AgCrTe₂ (space group R3m, rhombohedral), under biaxial strain of +1% in the (0001) plane by SevenNet-l3i5 (machine-learned potential) (remark: without LO-TO splitting) => maximum zone-center phonon frequency (no LO-TO splitting) 193 cm^-1
BaPbZr2O6 (space group I4mm) by MACE-MPA-0 (machine-learned potential) (remark: without LO-TO splitting) => maximum zone-center phonon frequency (no LO-TO splitting) 757 cm^-1
platinum disulfide (PtS₂) (space group P-3m1, trigonal), under biaxial strain of +1% in the (0001) plane by LDA (remark: without LO-TO splitting) => maximum zone-center phonon frequency (no LO-TO splitting) 352 cm^-1 [experiment: PtS2 (P-3m1): highest zone-centre phonon = 343 cm⁻¹ (film, Raman)]
Cs₂FI (space group P4/mbm, tetragonal) by SevenNet-0 (machine-learned potential) (remark: without LO-TO splitting) => maximum zone-center phonon frequency (no LO-TO splitting) 172 cm^-1
SnSi3 (space group Fmm2), +1.5% biaxial strain in the (010) plane by PBE (remark: without LO-TO splitting) => maximum zone-center phonon frequency (no LO-TO splitting) 455 cm^-1
1T-palladium ditelluride, +2.25% shear deformation between [1-100] and [0001] by optB88-vdW (remark: without LO-TO splitting) => maximum zone-center phonon frequency (no LO-TO splitting) 175 cm^-1
WMoTe₄, 2D sheet, biaxially strained in plane by +2% by Stillinger-Weber (force field) (remark: without LO-TO splitting) => maximum zone-center phonon frequency (no LO-TO splitting) 316 cm^-1
Al2NP (space group P3m1), -2% biaxial strain in the (0001) plane by r²SCAN (remark: without LO-TO splitting) => maximum zone-center phonon frequency (no LO-TO splitting) 666 cm^-1
Ga₄Se₃S (space group P3m1, trigonal) by SevenNet-0+D3(BJ) (machine-learned potential) (remark: without LO-TO splitting) => maximum zone-center phonon frequency (no LO-TO splitting) 295 cm^-1 [experiment: Ga4Se3S (alloy, P-6m2): highest zone-centre phonon = 324.9 cm⁻¹ (300 K, Raman scattering)]
B1 aluminum nitride, under biaxial strain of -3% in the (110) plane by MEAM (force field) (remark: without LO-TO splitting) => maximum zone-center phonon frequency (no LO-TO splitting) 617 cm^-1 [experiment: AlN (F-43m): highest zone-centre phonon = 646 cm⁻¹ (film, infrared spectroscopic ellipsometry)]
In₂AlAs₃ (space group I-4m2, tetragonal), under biaxial strain of -3.6% in the (110) plane, other dimensions fixed by r²SCAN (remark: without LO-TO splitting) => maximum zone-center phonon frequency (no LO-TO splitting) 370 cm^-1
WMoSe₄, 2D sheet, biaxially strained in plane by -1% by PBE (remark: without LO-TO splitting) => maximum zone-center phonon frequency (no LO-TO splitting) 336 cm^-1
rock-salt lithium chloride (space group Fm-3m, cubic) by r²SCAN (remark: doubtful; without LO-TO splitting) => maximum zone-center phonon frequency (no LO-TO splitting) 121 cm^-1 [experiment: LiCl (Fm-3m): highest zone-centre phonon = 201 cm⁻¹ (film, far-infrared transmission)]
Ca₂ZrTiO₆ (space group P4/mmm, tetragonal) by SevenNet-l3i5 (machine-learned potential) (remark: without LO-TO splitting) => maximum zone-center phonon frequency (no LO-TO splitting) 797 cm^-1
cubic sodium bismuthide by PBEsol (remark: without LO-TO splitting) => maximum zone-center phonon frequency (no LO-TO splitting) 156 cm^-1
Cd₂Hg₂ZnSe₅ (space group Imm2, orthorhombic) by PET-OMat-S (machine-learned potential) (remark: without LO-TO splitting) => maximum zone-center phonon frequency (no LO-TO splitting) 193 cm^-1